Simulation summary

formula; space group; method; volume at 300 K with vibrations by a learned potential [Å³ per atom]; experiment
cesium lanthanum copper selenide CsLa₂CuSe₄; Cmcm; a learned potential, at 300 K with vibrations, on a structure that the potential relaxed and DFT didn't; 29.99; volume = 29.83 Å³/atom (diffraction)
intermetallic LiZn₁₂; I4/mmm; a learned potential, at 300 K with vibrations, on a structure that the potential relaxed and DFT didn't; 15.84; -
magnesium iridium zinc boride Mg₂Ir₅ZnB₂; P4/mbm; a learned potential, at 300 K with vibrations, on a structure that the potential relaxed and DFT didn't; 12.87; -
YSi; Cmcm; a learned potential, at 300 K with vibrations, on a structure that the potential relaxed and DFT didn't; 21.47; -
intermetallic HoPd₂Pb; Fm3̄m; a learned potential, at 300 K with vibrations, on a structure that the potential relaxed and DFT didn't; 19.54; -
gadolinium nickel boride Gd₂Ni₃B₆; Cmmm; a learned potential, at 300 K with vibrations, on a structure that the potential relaxed and DFT didn't; 10.76; -
Li4MnZr2Br12; P-31m; a learned potential, at 300 K with vibrations, on a structure that the potential relaxed and DFT didn't; 25.64; -
intermetallic NaPdSn; Pnma; a learned potential, at 300 K with vibrations, on a structure that the potential relaxed and DFT didn't; 21.44; -
ErGa3; Pm-3m; a learned potential, at 300 K with vibrations, on a structure that the potential relaxed and DFT didn't; 18.94; volume = 18.67 Å³/atom (diffraction)
magnesium ruthenium arsenide MgRuAs; P4/nmm; a learned potential, at 300 K with vibrations, on a structure that the potential relaxed and DFT didn't; 16.98; -
K₃YB₂O₆; Pbcn; a learned potential, at 300 K with vibrations, on a structure that the potential relaxed and DFT didn't; 14.64; -
VPdAu; Pnma; a learned potential, at 300 K with vibrations, on a structure that the potential relaxed and DFT didn't; 14.90; -